Simulation summary

PBEsol+D3(BJ) gives Ge3Cl8 (F-43c) (at 2 GPa) a hole conductivity effective mass (directional harmonic mean) of 4.370 m₀.
PBEsol gives SnCd3Se4 (I4/mmm, no. 139) (-3% biaxial strain in the (001) plane) an average volume per atom of 22 A^3/atom.
r²SCAN predicts that PtAu4 (Immm) has a mass density of 19.17 g/cm^3, a ⟨dNN⟩ of 2.849 Å, a lattice parameter a of 2.935 Å, a unit-cell edge length b of 4.023 Å, a lattice parameter c of 14.42 Å and an average distance from the Pt site to its 12 nearest neighbors of 2.875 Å.
PET-MAD-S 1.6 (machine-learned potential) predicts that RuIn3 (P42/mnm, no. 136) (+0.5% uniaxial strain along [100]) has an average volume per atom of 22 A^3/atom.
vdW-DF gives Ir2Pt3 (R-3m, no. 166) (remark: doubtful: it includes the strain energy of another functional's geometry) a formation energy per atom of 0.1 eV per atom.
PBEsol gives ZrW2TaC4 (C2/m) a formation energy per atom of -0.4 eV per atom.
r2SCAN+rVV10 gives BaAl2Fe2O7 (P63/m, no. 176) (at 4.5 GPa) an average volume per atom of 12 A^3/atom.
r²SCAN gives ordered In0.8Al0.2P0.8Sb0.2 (Imm2, no. 44) a polycrystalline transverse sound velocity of 2.674 km s⁻¹ and a Debye temperature from elastic constants of 298.9 K.
AFQMC predicts that GaAlBP3 (Cm, no. 8) has a cohesive energy of the solid of 4.295 eV per atom.
PBEsol gives Co2NiIn3 (P4/mmm) a N(E) within ~0.2 eV of EF of 0.556 states/eV per atom, a spin polarization P close to the Fermi level of 7.65 % and a maximum local spin moment of 0.586 Bohr magnetons.
HSE06 predicts that ordered K0.2Na0.8Cl (Immm, no. 71) has an average volume per atom of 25 A^3/atom.
PBEsol predicts that ordered Al0.6In0.4P0.4Sb0.6 (Cm, no. 8) has a calculated smallest valence-to-conduction band gap at the same k-point of 0.752 eV.
PET-OMat-S (machine-learned potential) predicts that zinc metasilicate (Ibam, no. 72) (-1% uniaxial strain along [001]) has an energy difference ΔE with respect to the unstrained lattice of 0.765 meV/atom and a uniaxial tensile stress (negative in compression) of -1.675 GPa.
HSE06 gives Pd9Ni2S (P4/mmm, no. 123) a calculated energy band gap of 0.0 eV.
HSE06 gives Ru6Co (R-3m, no. 166) (at 1.5 GPa) a calculated energy band gap of 0.0 eV.
rev-vdW-DF2 predicts that rutile ruthenium dioxide (-3% biaxial strain in the (001) plane) has a calculated energy band gap of 0.0 eV. In experiments on unstrained RuO2 (P42/mnm), the band gap is 0 eV (a metal, no gap).
r2SCAN-L predicts that CaAuSb (P63mc, no. 186) (+2.4% biaxial strain in the (10-10) plane) (remark: doubtful: the average over energy may be far from the value at the Fermi level itself, and can even change the other way) has a N(E) within ~0.2 eV of EF of 0.048 states/eV per atom.
HSE06 gives Cs2AgAuS2 (P-6m2, no. 187) a calculated energy band gap of 0.0 eV.
MACE-MPA-0 (machine-learned potential) predicts that YNi4SnAl2 (R-3m, no. 166) (on the lattice of YNi4GaAl2) has a B0 of 135 GPa.
PET-OMat-S (machine-learned potential) gives Y3Fe2Co6Ni (R-3m) a Voigt–Reuss–Hill shear modulus of 38.21 GPa, a Hill-averaged Young's modulus of 102.6 GPa, an elastic stiffness coefficient c11 of 158.9 GPa, an elastic stiffness coefficient c12 of 90.91 GPa, an elastic stiffness coefficient c13 of 74.55 GPa and an elastic stiffness coefficient c33 of 180.0 GPa.
PBEsol gives Tl2LiMnH6 (P-3m1, no. 164) (on the lattice of Cs2LiMnH6) a net magnetization of 0.2 μ_B/atom.
LDA predicts that CaIn3 (Pm-3m, no. 221) has a polycrystalline longitudinal sound velocity of 3.596 km s⁻¹, a polycrystalline transverse sound velocity of 2.006 km s⁻¹ and a Debye temperature from elastic constants of 231.9 K.
SevenNet-l3i5 (machine-learned potential) gives Sr2FeO3H (Immm) a B0 of 119 GPa.
PBEsol predicts that Zr2N2O (I4/mmm, no. 139) (+3% biaxial strain in the (100) plane, other dimensions held) has a ⟨dNN⟩ of 2.074 Å, a minimum first-shell distance around N of 2.177 Å and a longest center-to-vertex distance in the N coordination polyhedron of 2.204 Å.